Compound, Space group, Case, Functional, Result, observed
Sr2GaAuN, P4/mmm, -, PET-OMat-S (machine-learned potential), lowest zone-center optical phonon frequency (negative if imaginary) -83.79 1/cm, -
ZrTiO4, C2, +3% biaxial strain in the (001) plane, MS-PBEl, ΔE vs. the undeformed cell 14.97 meV atom⁻¹; mean in-plane normal stress in the tension-positive convention 5.774 GPa, -
Si, Ia-3, -1.5% uniaxial strain along [001], DFT (r2SCAN), volume 18.1 Å³/atom, unstrained Si (Ia-3): volume 18.26 Å³/atom (diffraction)
TaZr4TiN6, P4mm, -, PET-OMat-S (machine-learned potential), shear modulus (VRH average) 123.9 GPa; modulus of elasticity (Hill average) 319.2 GPa; elastic modulus C11 416.8 GPa; elastic modulus C12 224.2 GPa; elastic modulus C13 130.4 GPa; elastic modulus C33 458.9 GPa, -